Calculated properties

Zn$_{3}$CdAs$_{8}$ [P$\bar{3}$m1, trigonal]
functional: LDA
remark: doubtful
near-Fermi-level density of states (DOS, window half-width ≈ 0.4 eV): 0.389 states/eV per atom

MoMn$_{2}$Pt [P4/mmm, tetragonal], on the lattice of CrMn2Pt
functional: r2SCAN
remark: doubtful: a control may not isolate what it is meant to, or may not be quite as described; without LO-TO splitting
highest phonon wavenumber at q = 0 (without LO–TO splitting): 263 cm^-1

Hg$_{2}$Zn$_{2}$STe$_{2}$Se [Pm, monoclinic]
functional: r2SCAN
V/N: 28.0 A^3/atom

ScCo$_{2}$Cd [C2/m, monoclinic]
functional: rev-vdW-DF2
net magnetic moment μ: 0.18 μB/atom

Heusler ScCo$_{2}$Sn, -1.5% biaxial strain in the (001) plane
functional: r2SCAN+rVV10
V/N: 14.3 A^3/atom
measured: unstrained ScCo2Sn (Fm-3m): volume 14.81 Å³/atom (diffraction)

VPt$_{5}$ [P4/mmm, tetragonal]
functional: HSE06
near-Fermi-level density of states (DOS, window half-width ≈ 0.2 eV): 0.823 states/eV per atom

Cd4Zn2S3Se3 [P3m1]
functional: r2SCAN
remark: doubtful
static dielectric constant κ: 9.5

Zr$_{6}$GaSb [Pm$\bar{3}$, cubic], on the lattice of Ta6GaSb
functional: HISS
near-Fermi-level density of states (DOS, window half-width ≈ 0.2 eV): 0.909 states/eV per atom

Pb$_{2}$SnS$_{3}$ [P$\bar{3}$m1, trigonal]
functional: PBEsol
elastic stiffness constant C$_{44}$: 51.71 GPa
VRH Poisson's ratio: 0.265
longitudinal sound speed in the polycrystalline material: 3.873 km s⁻¹
polycrystalline shear wave velocity: 2.189 km s⁻¹
Debye temperature (elastic): 247.9 K

Si3As4 [P-43m]
functional: PBEsol
lowest optical-branch frequency at the BZ center (negative for an imaginary mode): 88.91 cm^-1
lattice thermal conductivity at 300 K, averaged over x, y and z: 13.56 W m⁻¹ K⁻¹
average lattice thermal conductivity of the isotopically pure crystal at 300 K: 13.73 W m⁻¹ K⁻¹

HfPtGa [P63/mmc]
functional: optB86b-vdW
ΔE$_{f}$: -0.89 eV per atom

La2MgNTl [P4/mmm]
functional: SevenNet-l3i5 (machine-learned potential)
bulk elastic modulus: 70 GPa

Hf$_{2}$MoNi [P4/mmm, tetragonal]
functional: PBEsol
remark: doubtful: differences from other cells or methods may come from unequal k-meshes, smearings or other settings
lowest optical-branch frequency at the BZ center (negative for an imaginary mode): 76.38 cm^-1

Ga3PSb2 [P3m1]
functional: r2SCAN
V/N: 25.9 A^3/atom

Au$_{5}$GeSb [P4/mmm, tetragonal]
functional: HSE06
remark: doubtful: it includes the strain energy of another functional's geometry
ΔE$_{f}$: 0.07 eV per atom

ScIrCoIn [I$\bar{4}$m2, tetragonal]
functional: PBEsol
V/N: 15.4 A^3/atom

Zr$_{2}$AgAl [P4/mmm, tetragonal], +1.5% uniaxial strain along [110]
functional: r2SCAN+SOC
remark: doubtful: the average over energy may be far from the value at the Fermi level itself, and can even change the other way
near-Fermi-level density of states (DOS, window half-width ≈ 0.2 eV): 0.798 states/eV per atom

NaBaSF [P4/nmm], +2.4% uniaxial strain along [001]
functional: MACE-MPA-0 (machine-learned potential)
V/N: 23.5 A^3/atom

Sc2GaAlN4 [I-4], +2.4% biaxial strain in the (001) plane
functional: HSE06
calculated smallest direct gap: 4.206 eV

Ge$_{4}$SnC$_{3}$ [P3m1, trigonal]
functional: LAK
remark: doubtful: it includes the strain energy of another functional's geometry
ΔE$_{f}$: 0.74 eV per atom

anatase HfO2 [I41/amd], -2% uniaxial strain along [001]
functional: r2SCAN
strain-induced change in total energy: 2.840 meV per atom
tension-positive uniaxial stress: -3.119 GPa

Hg$_{7}$S$_{4}$Te$_{3}$ [R3m, rhombohedral]
functional: PBEsol
V/N: 29.0 A^3/atom

SrRhAl$_{6}$ [P4/mmm, tetragonal]
functional: MS-PBEl
V/N: 20.0 A^3/atom

CsBiS$_{2}$ [R3m, rhombohedral]
functional: HSE06
V/N: 30.6 A^3/atom

Mg$_{2}$Hg$_{5}$S$_{7}$ [R3m, rhombohedral], +4.5% shear strain between [0001] and [1-100]
functional: HSE06
mean nearest-neighbor separation: 2.515 Å
minimum first-shell coordination distance d$_{min}$ of Mg: 2.455 Å
maximum distance from Mg to its first-shell neighbors: 2.495 Å

LiNbO3-type ZnGeO3 [R3c], -2% uniaxial strain along [11-20]
functional: HSE06
calculated smallest direct gap: 3.713 eV

Nb$_{3}$Al$_{5}$ [Cmmm, orthorhombic]
functional: r2SCAN
theoretical density: 5.267 g/cm3
mean nearest-neighbor separation: 2.749 Å
unit cell dimension a: 8.137 Å
b: 8.474 Å
unit-cell parameter c: 3.783 Å
average Nb-site bond length (12 nearest neighbors): 2.858 Å

OsTlCl$_{6}$ [R$\bar{3}$m, rhombohedral]
functional: PBEsol+SOC
maximum atom-resolved spin moment: 1.606 Bohr magnetons
maximum absolute m$_{orb}$ over all atomic sites: 0.057 Bohr magnetons

Sr$_{4}$InGa$_{5}$Si$_{2}$ [Imm2, orthorhombic]
functional: PBEsol
near-Fermi-level density of states (DOS, window half-width ≈ 0.4 eV): 0.419 states/eV per atom
Hill shear modulus: 34.10 GPa
E$_{VRH}$: 82.74 GPa
VRH Poisson's ratio: 0.213
longitudinal sound speed in the polycrystalline material: 4.406 km s⁻¹
polycrystalline shear wave velocity: 2.660 km s⁻¹

Sc$_{2}$AlN$_{3}$ [Immm, orthorhombic]
functional: WC
calculated band gap: 0.42 eV

Cs$_{2}$LiMoF$_{6}$ [Fm$\bar{3}$m, cubic]
functional: HSE06
V/N: 16.5 A^3/atom

PdCuSb$_{2}$ [P$\bar{3}$m1, trigonal]
functional: PBEsol
ΔE$_{f}$: -0.24 eV per atom